{"compound": "AlLiN₄Ti₂", "space_group": "P2/m", "method": "r2SCAN", "volume [Å³/atom]": 9}
{"compound": "Ba₃Mo₄O₁₂", "space_group": "Im3̄m", "method": "r2SCAN+rVV10", "volume [Å³/atom]": 13}
{"compound": "Hf4V3C3Cl7F", "space_group": "P3m1", "method": "r2SCAN", "volume [Å³/atom]": 18}
{"compound": "Ir₂Sb₂ScV", "space_group": "I4̄2d", "method": "r2SCAN", "volume [Å³/atom]": 20}
{"compound": "ScHfMn2Co4", "space_group": "P4/mmm", "method": "r2SCAN", "volume [Å³/atom]": 14}
{"compound": "C₃Sc₄", "space_group": "I4̄3d", "method": "HSE06", "volume [Å³/atom]": 13}
{"compound": "(C₂H₆)(CH₄)(HCl)₂(PCl₂F)", "space_group": "P1̄", "method": "r2SCAN+rVV10", "volume [Å³/atom]": 14}
{"compound": "BiHf₂", "space_group": "I4/mmm", "method": "r2SCAN+rVV10", "volume [Å³/atom]": 23}
{"compound": "Al₂Ba₃Sb₄", "space_group": "C2/m", "method": "HSE06", "volume [Å³/atom]": 37}
{"compound": "BaCu₂Se₂", "space_group": "I4/mmm", "method": "r2SCAN", "volume [Å³/atom]": 21, "experimental value": "volume 21.52 Å³/atom (diffraction)"}
{"compound": "PbSnGe2Te4", "space_group": "R3m", "method": "r2SCAN+rVV10", "volume [Å³/atom]": 30}
{"compound": "Bi₅O₁₅V₃", "space_group": "P1", "method": "r2SCAN+U", "volume [Å³/atom]": 15}
{"compound": "AsBaFMn", "space_group": "P4/nmm", "method": "r2SCAN", "volume [Å³/atom]": 22}
{"compound": "Ca₄HfO₂₀Si₄Ti₃", "space_group": "P1̄", "method": "PBE0", "volume [Å³/atom]": 12}
{"compound": "C₇Nb₃Ta₁₀Ti", "space_group": "P3m1", "method": "r2SCAN", "volume [Å³/atom]": 14}
{"compound": "BaCu₂O₄", "space_group": "Cmmm", "method": "HSE06+D3", "volume [Å³/atom]": 15}